Crystal  Space group  Case  Functional  Remark  Result  measured
HfZrSi2  Pmn21  -  GGA-PBEsol  -  average volume per atom 17.0 Å^3/atom  -
GaAl<sub>4</sub>As<sub>5</sub>  I-4, #82  -  GGA-PBEsol  -  frequency of the lowest Γ-point optical mode (negative values denote imaginary frequencies) 97.48 cm^-1  -
HfVS<sub>4</sub>  Pc, #7  -  MACE-MPA-0 (machine-learned potential)  -  average volume per atom 18.0 Å^3/atom  -
orthorhombic NaH<sub>2</sub>N  -  -  revPBE+D3(BJ)  doubtful: it relaxed to a cell whose proportions differ from the given one's by over 8%  average volume per atom 10.5 Å^3/atom  volume = 11.79 Å³/atom (diffraction)
B1 HfN  -  neutral N vacancy (V<sub>N</sub>), supercell size: 32 atoms  r²SCAN  -  average outward movement of the atoms coordinating the defect site -0.040 Å; maximum atomic displacement in the host lattice 0.043 Å  -
LaOF  F-43m, #216  (110)-oriented surface, 8.2 Å slab  GGA-PBE  -  surface energy 0.63 J/m2  -
Fe<sub>2</sub>CoPt<sub>2</sub>Mn<sub>3</sub>  C2/m, #12  -  RPBE  doubtful: it includes the strain energy of another functional's geometry  enthalpy of formation -0.01 eV atom⁻¹  -
Ga<sub>3</sub>Al<sub>2</sub>P<sub>5</sub>  R3m, #160  (11-20)-oriented surface, 7.8 Å slab  WC  -  E<sub>vac</sub> − E<sub>VBM</sub> 5.38 eV  -
zinc-blende SiGe  F-43m  (110) surface, 6.0 Å film, hydrogen-capped  GGA-PBEsol  doubtful: it includes the strain energy of another functional's geometry  γ (relative to bulk and molecular H<sub>2</sub>) 0.248 J/m2  -
CoNiCu  C2/m, #12  (100)-oriented surface, 6.1 Å slab  LDA  -  N(E) within ~0.2 eV of E<sub>F</sub> 1.545 states/eV per atom; spin polarisation near the Fermi level -76.90 %; largest atomic spin magnetic moment 1.651 Bohr magnetons  -
Cd<sub>2</sub>PI  P3m1, #156  -  PET-MAD-S 1.6 (machine-learned potential)  -  bulk modulus B<sub>0</sub> 25 GPa  -
Mo<sub>4</sub>SeTe<sub>7</sub>  Pm, #6  -  rev-vdW-DF2  -  unit cell dimension a 6.066 Å; lattice constant b 3.505 Å; unit-cell parameter c 13.98 Å  -
WMoSi4  -  (010) film, about 8 Å thick ({001} on the underlying tetragonal axes), with Ge for the outermost Si  PW91  -  computed E<sub>gap</sub> 0.00 eV  -
Ni<sub>4</sub>GeSi<sub>3</sub>  Pm, #6  As dopant on a Si site (As<sub>Si</sub>) (site 1 of 3), site fraction 1/12  GGA-PBE  -  N(E) within ~0.4 eV of E<sub>F</sub> 0.328 states/eV per atom  -
In<sub>3</sub>GaP<sub>4</sub>  P-4m2, #115  neutral Cu interstitial (Cu<sub>i</sub>), 32-atom supercell, +1.6% in-plane biaxial strain, (001)-oriented in the ordered crystal's frame  GGA-PBE  -  computed maximum gap around the Fermi energy 0.336 eV; computed E<sub>LUMO</sub> − E<sub>HOMO</sub> 0.000 eV  In0.75Ga0.25P (P63mc): band gap = 1.6 eV (nanostructure, 10 K, photoluminescence assigned to band-to-band emission)
TiSi  Cmmm, #65  Bi dopant on a Si site (Bi<sub>Si</sub>), site fraction 1/16  GGA-PBEsol  -  substitutional energy 2.16 eV  -
Pb<sub>3</sub>HfZrTiO<sub>9</sub>  P3m1, #156  -  PBE+U  -  electron band mass 0.33 mₑ  -
Hf<sub>2</sub>ZrMoO<sub>8</sub>  Amm2, #38  neutral O vacancy (V<sub>O</sub>) (site 2 of 6), supercell size: 24 atoms  GGA-PBE  -  average outward movement of the atoms coordinating the defect site -0.106 Å; maximum atomic displacement in the host lattice 0.533 Å  -
In3AlGa2S6  -  sheet  PBE+D3  doubtful  E<sub>vac</sub> − E<sub>VBM</sub> 6.64 eV  -
TaSi<sub>2</sub>  I4/mmm, #139  (001)-oriented surface, 4.1 Å slab  GGA-PBEsol  -  E<sub>vac</sub> − E<sub>F</sub> 4.40 eV  TaSi2 (P6222): work function = 4.71 eV (298 K)
AlGa<sub>5</sub>As<sub>6</sub>  Cm, #8  (010)-oriented surface, 12.2 Å slab  HSE06@PBE  -  E<sub>vac</sub> − E<sub>VBM</sub> 5.35 eV  -
FeCoNi  P3m1, #156  -  EAM (force field)  -  VRH shear modulus G 55.35 GPa; E<sub>VRH</sub> 148.4 GPa; elastic stiffness c11 273.4 GPa; elastic stiffness c12 114.4 GPa; elastic stiffness c13 82.15 GPa; elastic stiffness c33 297.4 GPa  FeCoNi (alloy, Fm-3m): Young's modulus = 174 GPa (isotropic average from single-crystal sound velocities); FeCoNi (fcc, Fm-3m): shear modulus = 62.1 GPa
Pb<sub>4</sub>SnSe<sub>4</sub>Te  R3m, #160  (11-20)-oriented surface, 6.5 Å slab  GGA-PBEsol  -  surface energy 0.49 J/m2  -
SiSn  Amm2  (010) surface, 16.9 Å film, hydrogen-capped  GGA-PBEsol  -  γ (relative to bulk and molecular H<sub>2</sub>) 0.359 J/m2  -